Calculations on FeZn$_{2}$ (Pnma) with PBEsol yield a magnetic moment of 0.70 μB/atom.

Calculations on Ce$_{2}$NOCl (P3m1) with PBEsol+U yield a largest spin moment on one atom of 0.972 μB.

With PET-OMat-S (machine-learned potential), we obtain for Ag2SnSbTe4 (P2/m) a volume of 28.5 Å³/atom.

Calculations on CsPrCdSe$_{3}$ (Cmcm) with PBEsol yield a magnetic moment of 0.33 μB/atom.

With r2SCAN, we obtain for Zr$_{4}$NbC$_{5}$ (I4/m) a density of states within about 0.2 eV of the Fermi level of 0.196 states/eV per atom.

With v2-sregTM, we obtain for Zr2Ti2CN3 (R3m) (+2.4% uniaxial strain along [0001], other dimensions held) a density of states within about 0.2 eV of the Fermi level of 0.358 states/eV per atom.

With MACE-MPA-0 (machine-learned potential), we obtain for Mg$_{5}$CuIn (P4/mmm) a formation energy of -0.05 eV/atom.

With MACE-MPA-0 (machine-learned potential), we obtain for CrRuFe$_{2}$P$_{4}$ (Pm) a shear modulus (Hill average) of 99.70 GPa, a Young's modulus (Hill average) of 253.6 GPa, a Poisson's ratio (Hill average) of 0.272, a longitudinal speed of sound in a polycrystal of 6.861 km/s, a transverse speed of sound in a polycrystal of 3.842 km/s and an elastic Debye temperature of 557.0 K.

Experimentally, unstrained SiC (4H, P63mc) has a hole mass of 1 m_e (density-of-states). Calculations on 4H-SiC (P63mc) (+2.4% shear strain between [1-100] and [0001]) with rMGGAC yield a hole mass (harmonic mean over directions) of 0.642 m_e.

Calculations on Ba$_{2}$Fe$_{13}$O$_{22}$ (Cmce) with r2SCAN yield a density of 5.462 g/cm³, a mean distance to the nearest neighbour of 1.998 Å, a lattice constant a of 11.68 Å, a lattice constant b of 10.06 Å, a lattice constant c of 14.00 Å and a mean distance from the Fe site to its 6 nearest neighbours of 2.030 Å.

With r2SCAN, we obtain for Na$_{3}$Cu$_{3}$P$_{2}$S$_{8}$ (P1) (remark: doubtful) a hole mass (harmonic mean over directions) of 1.152 m_e.

Calculations on Pt2GaS3 (Cm) with MACE-MPA-0 (machine-learned potential) yield a formation energy of -0.37 eV/atom.

With rMS-RPBEl, we obtain for Ba$_{2}$Mg$_{3}$Sb$_{2}$O$_{2}$ (I4/mmm) an electron effective mass of 0.27 m_e.

With TM, we obtain for Ti$_{4}$CN (Cmmm) a formation energy of -1.06 eV/atom.

As measured, unstrained Zr0.5Ti0.5Se2 (P2/m) has a volume of 23.13 Å³/atom (diffraction). Calculations on ordered Zr$_{0.5}$Ti$_{0.5}$Se$_{2}$ (P2/m) (-1% biaxial strain in the (001) plane) with LDA yield a volume of 21.5 Å³/atom.

With MACE-MPA-0+D3(BJ) (machine-learned potential), we obtain for CaHgPH (R-3m) a formation energy of -0.51 eV/atom.

With PBEsol, we obtain for Fe$_{9}$Al$_{2}$Zn (P-3m1) a density of 7.427 g/cm³, a mean distance to the nearest neighbour of 2.535 Å, a lattice constant a of 5.081 Å, a lattice constant c of 6.220 Å and a mean distance from the Zn site to its 12 nearest neighbours of 2.537 Å.

With SCAN, we obtain for Fe$_{2}$Ru$_{9}$Cu (P4/mmm) (remark: doubtful) a density of states within about 0.4 eV of the Fermi level of 1.040 states/eV per atom, a spin polarisation near the Fermi level of 3.65 % and a largest spin moment on one atom of 2.700 μB.

Calculations on ordered In$_{0.5}$Al$_{0.5}$P$_{0.25}$As$_{0.75}$ (P3m1) with r2SCANh yield a calculated smallest direct gap of 1.471 eV.

Calculations on AgAuAl2S4 (P2221) with LDA (remark: doubtful) yield a hole mass (harmonic mean over directions) of 0.692 m_e.

With HSE12s, we obtain for Li$_{10}$GeP$_{2}$S$_{12}$ (P4$_{2}$mc) a calculated smallest direct gap of 3.314 eV and a hole mass (harmonic mean over directions) of 2.600 m_e.

With SevenNet-l3i5 (machine-learned potential), we obtain for Ca$_{4}$Ag$_{3}$Ge (R-3m) a volume of 25.4 Å³/atom.

With r2SCAN, we obtain for WFe2Ni (P4/mmm) a volume of 12.0 Å³/atom.

Calculations on NbVB$_{2}$ (Amm2) with r2SCAN yield a volume of 10.3 Å³/atom.

Calculations on CdCo$_{2}$AsP (I4mm) with HSE06 yield a density of states within about 0.2 eV of the Fermi level of 0.232 states/eV per atom, a spin polarisation near the Fermi level of 29.47 % and a largest spin moment on one atom of 0.943 μB.

Calculations on K$_{4}$Co$_{7}$O$_{16}$ (P2$_{1}$) with r2SCAN yield a bulk modulus of 80 GPa.

Calculations on RbInI4O12 (C2) (-0.5% biaxial strain in the (001) plane) with HSE06 yield a calculated smallest direct gap of 4.598 eV.

With HSE06+D3, we obtain for SO$_{2}$ (sulfur dioxide) (P2$_{1}$) a calculated band gap of 4.42 eV.

Calculations on TaRhCoPt (Pmmm) (+1% uniaxial strain along [001], other dimensions held) with PBEsol+SOC yield a calculated band gap of 0.00 eV.

Calculations on TaNi2Si2 (I4/mmm) with SevenNet-l3i5 (machine-learned potential) yield a volume of 13.0 Å³/atom.

Calculations on CePt$_{2}$Zn$_{3}$ (P6/mmm) (-1% biaxial strain in the (0001) plane) with r2SCAN yield a magnetic moment of 0.15 μB/atom.

Calculations on Fe$_{4}$Zr$_{5}$Si$_{3}$ (C2) with MACE-MPA-0 (machine-learned potential) (remark: without LO-TO splitting) yield a highest zone-center phonon of 375 cm-1.